According to HISS, CuPt (space group #123) has an atomic volume of 13.6 Å³/atom.
According to MACE-MPA-0 (machine-learned potential), Bi3AlO (space group Pm-3m) has a B$_{0}$ of 73 GPa.
At the PBEsol level, WO3 (space group P4/nmm) shows an atomic volume of 13.9 Å³/atom. As measured, it has a volume of 13.83 Å³/atom (diffraction).
At the PBEsol level, CrB-type ZrPd shows a DOS near E$_{F}$ (about ±0.2 eV) of 0.755 states/eV per atom and a Fermi-surface average of v$_{F}$ of 2.886 10⁵ m/s.
At the r2SCAN+rVV10 level, CuAgN$_{2}$C$_{2}$O$_{2}$ (space group #12) (remark: doubtful: it includes the strain energy of another functional's geometry) shows an enthalpy of mixing ΔH$_{mix}$ from the Cmcm end members AgNCO and CuNCO of -7.609 meV per atom.
According to PET-OMat-S (machine-learned potential), Y$_{2}$HfGa$_{5}$ (space group #107) has a formation energy per atom of -0.52 eV per atom.
At the r2SCAN+rVV10 level, Hf$_{2}$ZrSe$_{4}$Te$_{2}$ (space group #156) shows an atomic volume of 27.2 Å³/atom.
According to HISS, WRu$_{3}$Al$_{2}$ (space group #123) (+2% biaxial strain in the (100) plane, other dimensions held) has a computed band gap of 0.00 eV.
At the r2SCAN level, MgCd$_{2}$S$_{3}$ (space group #164) (+3% biaxial strain in the (0001) plane) shows an atomic volume of 20.2 Å³/atom.
At the PBEsol level, Sr$_{3}$HfTi$_{2}$Pt$_{6}$ (space group #65) shows a computed band gap of 0.00 eV.
According to SCAN, cubic perovskite RbCaCl$_{3}$ has a computed band gap of 5.71 eV.
At the r2SCAN level, NaCa$_{2}$AlS$_{4}$ (space group #121) shows a ρ of 2.069 g/cc, a mean nearest-neighbour (NN) spacing of 2.457 Å, an a-axis lattice constant of 6.671 Å, a c-axis length of 9.318 Å and an average distance from the Ca site to its 4 nearest neighbors of 2.705 Å.
At the HSE06 level, Ca2LaFeO6 (space group Fm-3m) (remark: not the ground state) shows an atomic volume of 13.6 Å³/atom.
According to HSE06+D3(BJ), Hg3As2I2 (space group C2/m) (at 3 GPa) has a computed minimum direct band gap of 0.242 eV.
According to BLYP, NaS (space group R3m) has an atomic volume of 24.6 Å³/atom. Experiment gives NaS (R-3m) a volume of 26.23 Å³/atom (diffraction).
At the r2SCAN level, LuSc3In4 (space group I4/mmm) shows a ρ of 6.980 g/cc, a mean nearest-neighbour (NN) spacing of 3.149 Å, an a-axis lattice constant of 6.543 Å, a c-axis length of 8.549 Å, an avg. distance from Sc to its 12 NNs of 3.190 Å and an avg. distance from Lu to its 12 NNs of 3.190 Å.
At the HSE06 level, Zn2STe (space group P-4m2) shows a formation energy per atom of -0.73 eV per atom.
According to HSE06, h-MgO (space group P63/mmc) (at 2 GPa) has a computed band gap of 5.15 eV. Measurements on MgO (Fm-3m) at ambient pressure find a band gap of 7.6 eV.
According to HSE12s, TaNiSi (space group F-43m) (at 10 GPa) has a minimum optical phonon frequency ω$_{min}$ at the Γ point (imaginary modes negative) of 261.1 cm⁻¹.
At the PBEsol level, BaSr$_{2}$TiSn$_{2}$O$_{9}$ (space group #156) shows a m$_{e}$* of 0.41 m_e.
At the MACE-MPA-0 (machine-learned potential) level, Ta3Mo2WB6 (space group C2) shows a minimum optical phonon frequency ω$_{min}$ at the Γ point (imaginary modes negative) of 131.0 cm⁻¹.
At the PET-OMat-S+D3(BJ) (machine-learned potential) level, Ba$_{4}$Li$_{3}$AgAs$_{4}$ (space group #44) shows a Hill shear modulus of 30.59 GPa, a Hill Young's modulus E$_{H}$ of 73.89 GPa, an isotropic Poisson ratio (VRH) of 0.208, a longitudinal wave velocity of the polycrystalline aggregate of 4.037 km/s, a transverse elastic wave velocity in the polycrystal of 2.452 km/s and a Debye temperature (elastic) of 270.2 K.
According to r2SCAN, RuTaCN (space group #38) has a formation energy per atom of -0.21 eV per atom.
At the GW (G0W0@PBE) level, La$_{2}$CuSbS$_{5}$ (space group #46) shows a computed band gap of 2.42 eV. As measured, it has a band gap of 2.06 eV.
According to DD-r2SCANH, BaB2PbO6 (space group R-3) (+3% biaxial strain in the (10-10) plane) has a computed band gap of 4.53 eV.
At the HSE06+D3(BJ) level, 4H-SnS2 (space group P63mc) (-1% biaxial strain in the (0001) plane) shows a computed band gap of 2.17 eV. Measurements on unstrained SnS2 (4-layer polytype, P63mc) find a band gap of 2.22 eV (optical absorption).
According to MACE-MPA-0 (machine-learned potential), Li$_{2}$Ca$_{2}$PAs (space group #187) has an atomic volume of 20.3 Å³/atom.
At the PBEsol level, GaAl$_{3}$PSb$_{3}$ (space group #8) shows a m$_{h}$* (harmonic average over directions) of 0.162 m_e, a Hill shear modulus of 32.53 GPa, a Hill Young's modulus E$_{H}$ of 82.45 GPa, an isotropic Poisson ratio (VRH) of 0.267 and an empirical-model Hv of 4.912 GPa.
According to HSE06, NiAsTe (space group #31) has an atomic volume of 19.1 Å³/atom.
At the HSE06 level, MgHfO$_{3}$ (space group #161) shows a ρ of 7.325 g/cc, a mean nearest-neighbour (NN) spacing of 2.036 Å, an a-axis lattice constant of 5.265 Å, a c-axis length of 14.21 Å and an avg. distance from Hf to its 3 NNs of 2.033 Å.
According to PBEsol, Cs$_{3}$RbC$_{4}$N$_{4}$ (space group #42) has a B$_{0}$ of 13 GPa.
At the optB88-vdW level, BiSbIn$_{2}$O$_{6}$ (space group #31) (+1% uniaxial strain along [001]) shows an atomic volume of 14.3 Å³/atom.